formula, symmetry, case, method, remark, result, observed
intermetallic Ta3Pd, Cmmm, "(100) surface plane, 8.6 Å slab", LDA, doubtful: it includes the strain energy of another functional's geometry, E_surf 2.92 J/m2, -
Si2AsNO, P21, -, PBEsol, doubtful: the cell and its end members may not have kept one structure, Si2N2O–Si2As2O mixing energy (Cmc21 endmembers as reference) 154.0 meV atom⁻¹, -
CaNi2P4, Fddd, "(100) surface, 5.1 Å film", r2SCAN+rVV10, doubtful: it includes the strain energy of another functional's geometry, E_surf 1.02 J/m2, -
tantalum disilicide, P3212, -, optB88-vdW, -, density of electronic states g(E) within roughly 0.4 eV on either side of the Fermi level 0.296 states/eV per atom, -
CsRbPtC2, P3m1, "(11-20) surface, 8.2 Å film", LDA, -, conduction band minimum below the vacuum level 2.02 eV, -
MgTiAuAg, F-43m, -, r2SCAN, -, density of electronic states g(E) within roughly 0.2 eV on either side of the Fermi level 0.571 states/eV per atom; average electron speed at the Fermi level 3.841 10⁵ m/s, -
1T'-TaTe2, C2/m, "Ti substituting for Ta (site 1 of 2), 1 in 9", HSE06+D3(BJ), doubtful: it includes the strain energy of another functional's geometry, substitution energy E_sub -0.65 eV, -
indium(III) antimonide, P3m1, "substitutional C impurity at the Sb site, on 1 of 18 sublattice sites", PBEsol, -, computed energy gap between occupied and unoccupied states 0.000 eV, -
La6YS8 (lanthanum yttrium sulfide), I4/mmm, -, HSEsol, -, density of electronic states g(E) within roughly 0.4 eV on either side of the Fermi level 0.362 states/eV per atom, -
Mg6CoSn2, P-62m, "neutral Sn-on-Mg antisite (13-fold site), 27-atom cell", PBEsol, doubtful, total spin moment per cell 1.668 μ_B, -
intermetallic CoRh3Ni4Cu6, Pm, -, BEEF-vdW, -, total magnetic moment per atom 0.41 μB per atom, -
Zr2WTi2C5 (zirconium tungsten titanium carbide), R3m, -, r2SCAN+D3(BJ), -, density of electronic states g(E) within roughly 0.4 eV on either side of the Fermi level 0.234 states/eV per atom, -
GeScGaTe4, I-4, -, r2SCAN, -, average volume per atom 35.3 Å^3/atom, -
Ti4SnTe8 (titanium tin telluride), R-3m, "substitutional Sb impurity at the Te site (4-fold site), on 1 of 16 sublattice sites", rVV10, doubtful: it includes the strain energy of another functional's geometry, substitution energy E_sub 0.64 eV, -
FrCdCl3 (francium cadmium chloride), Pm-3m, "substitutional Li impurity at the Cd site, on 1 of 8 sublattice sites", r2SCAN+rVV10, "doubtful: the moment doesn't fit the electron count, so bands are partly filled on this k-mesh", total spin moment per cell 0.869 μ_B; maximum atom-resolved spin moment 0.043 μ_B, -
intermetallic CsNa2Bi, P-3m1, "substitutional Se impurity at the Bi site, on 1 of 8 sublattice sites", r2SCAN, -, avg. dopant–NN distance (10 neighbors) 3.483 angstrom; ΔV_atom/V_atom 20.65 %, -
Y3Ag2Si4 (yttrium silver silicide), C2/m, "(010) surface plane, 8.4 Å slab", HSE12s+SOC, -, work function 3.56 eV, -
La2NiS (lanthanum nickel sulfide), Cmcm, "neutral interstitial S, 32 atoms per supercell, pure elements as reference", r2SCAN, -, energy of formation -3.29 eV, -
Zn7S4Te3, R3m, "substitutional Se impurity at the Te site (site 1 of 3), on 1 of 9 sublattice sites", LDA, -, computed energy gap between occupied and unoccupied states 0.048 eV, -
silver tetrathiophosphate, Pmn21, "substitutional Te impurity at the S site (site 2 of 3), on 1 of 16 sublattice sites", LAK, -, computed largest spacing between adjacent energy levels near the Fermi level 1.466 eV; computed energy gap between occupied and unoccupied states 1.466 eV, "undoped Ag3PS4 (Pmn21): band gap = 2.43 eV (powder, diffuse reflectance)"
Ti3Ta2C4, C2/m, "(001) surface, 6.5 Å film", PBEsol, -, work function 3.83 eV, -
Ta2W3C5 (tantalum tungsten carbide), P-6m2, "neutral W monovacancy (site 2 of 2), 40 atoms per supercell, pure elements as reference", PET-OMAD-S (machine-learned potential), -, energy of formation 6.01 eV, -
ZnTiNb2O8, P2, "neutral Ti-on-Nb antisite (4-fold site), 24-atom cell", AM05, -, total spin moment per cell 1 μ_B, -
V4Mo, R-3m, "(0001) surface, 8.7 Å film", HSE12s, doubtful: it includes the strain energy of another functional's geometry, E_surf 3.10 J/m2, -
CsK2HSe2O8, Cm, -, r2SCAN, doubtful: the cell and its end members may not have kept one structure, Cs3HSe2O8–K3HSe2O8 mixing energy (C2/m endmembers as reference) 10.17 meV atom⁻¹, -
molybdenum(IV) telluride, -, "substitutional Al impurity at the Mo site in a sheet, 25% Al doping", LDA, doubtful, work function 4.99 eV, -
Cs2Cd2OSe2, C2/m, "(010) surface plane, 4.3 Å slab", HISS+SOC, -, computed energy band gap 2.63 eV, -
δ-Pd2Al3, -, "substitutional Ni impurity at the Al site (11-fold site), on 1 of 27 sublattice sites", r2SCAN-L, -, density of electronic states g(E) within roughly 0.4 eV on either side of the Fermi level 0.301 states/eV per atom, -
Na3TeH, Pm-3m, "As substituting for Te, 1 in 8", r2SCAN, -, cell parameter a 4.705 angstrom; avg. dopant–NN distance (12 neighbors) 3.291 angstrom; ΔV_atom/V_atom -1.089 %, -
Mn2GeBr6, C2/m, "2D sheet, thickness of 2 layers", HISS, -, conduction band minimum below the vacuum level 3.07 eV, -
Ga5AlAs2Sb4, Pmm2, "neutral As-on-Ga antisite (site 1 of 5), 24-atom cell", PBEsol, doubtful, total spin moment per cell 0.121 μ_B; maximum atom-resolved spin moment 0.014 μ_B, -
MgHfTiO5 (magnesium hafnium titanium oxide), Cmc21, -, PBEsol, -, onset of the high-absorption region (α ≥ 10/μm) 3.734 eV; reflectance at 589 nm 15.12 %; index of refraction n for 589 nm light 2.273; optical constant k at λ = 589 nm 0.000; index of refraction n for 193 nm light 2.473, -